ReSi [#198] was studied in DFT (LDA), where its volume equals 13.3 Å³/atom. In experiments on it, the volume is 13.61 Å³/atom (diffraction).
α-Zr [#194] (uniaxial [11-20] strain of +1.2%) was studied in DFT-r2SCAN, where its volume equals 23.6 Å³/atom. When unstrained Zr (P63/mmc) is measured, the volume is 23.28 Å³/atom (diffraction).
Within PET-OMAD-S (machine-learned potential), MgHg2Te3 [P3m1] is found to have a volume of 34.2 Å³/atom.
InAuAgSn [P3m1] was studied in PET-MAD-S 1.6 (machine-learned potential) (remark: without LO-TO splitting), where its highest zone-center phonon equals 170 cm-1.